Computed values

Calculations on Au2Bi2O2SSe (P4mm, No. 99) with r²SCAN+D3(BJ) yield a me* of 0.26 m_0.
With LDA, we obtain for TiSn3S4Te4 (C2, No. 5) a mean density of states in a window of roughly ±0.4 eV centred on EF of 0.417 states/eV per atom.
With GGA-PBEsol, we obtain for MoCo4Al5 (P4/mmm, No. 123) a mean atomic volume of 12.0 Å³/atom.
Calculations on PbTeWO6 (P3) with MS2 yield a hole eff. mass (directional harmonic avg.) of 1.571 m_0.
Calculations on AlAs (aluminum arsenide) (I4/mmm, No. 139) with r²SCAN yield a mean atomic volume of 18.2 Å³/atom. Experiment gives AlAs (F-43m) a volume of 22.67 Å³/atom (diffraction).
With GAM, we obtain for KIrTe2 (P-3m1, No. 164) a formation energy of -0.34 eV/atom.
Calculations on Rb4OsO4 (C2/m, No. 12) with TPSS yield a net spin moment of 0.22 μ_B/atom.
Calculations on C16H11ClO (P1) with r²SCAN+D3(BJ) yield a unit-cell parameter a of 3.823 angstrom, a lattice constant b of 6.430 angstrom, a lattice constant c of 12.09 angstrom, a calculated density of 1.472 g/cm^3 and an average nearest-neighbor distance of 1.168 angstrom. When C16H11ClO (P1) is measured, a = 3.865, b = 6.523, c = 12.17 Å (single crystal, 100 K, single-crystal X-ray diffraction, on the paper's own axes).
Calculations on CoNiAl4O8 (F-43m) with GGA-PBEsol (remark: not the ground state) yield a softest optical mode frequency at q = 0 (negative if unstable) of 184.9 cm⁻¹.
With PBEsol+DMFT, we obtain for FeNi3Ag (Cmcm) a maximum dynamically screened moment of a d shell in the paramagnetic state of 2.625 μB and a maximum equal-time d-shell moment of 2.797 μB.
Calculations on Ag2UF8 (I4/mmm, No. 139) with GGA-PBEsol yield a me* of 3.55 m_0.
Calculations on Ti4GaC3 MAX phase (-1% biaxial strain in the (0001) plane) with PET-OMAD-S (machine-learned potential) yield a mean atomic volume of 11.5 Å³/atom.
With OFR2, we obtain for CoNiAs (P-62m, No. 189) a formation energy of -0.15 eV/atom.
Calculations on NbWMoS6 (P3m1) with rVV10 yield a mean density of states in a window of roughly ±0.2 eV centred on EF of 0.318 states/eV per atom, a Hill shear modulus of 34.59 GPa, a polycrystalline Young's modulus (Hill) of 86.56 GPa, an elastic stiffness constant C11 of 200.0 GPa, an elastic stiffness constant C12 of 59.05 GPa and an elastic stiffness constant C13 of 14.91 GPa.
Calculations on Pb2Zn2SeTe3 (P-4m2, No. 115) with AM05 (remark: doubtful: it includes the strain energy of another functional's geometry) yield a formation energy of -0.23 eV/atom.
With RPA@r²SCAN, we obtain for NiZrO3 (R-3, No. 148) a formation energy of -2.53 eV/atom.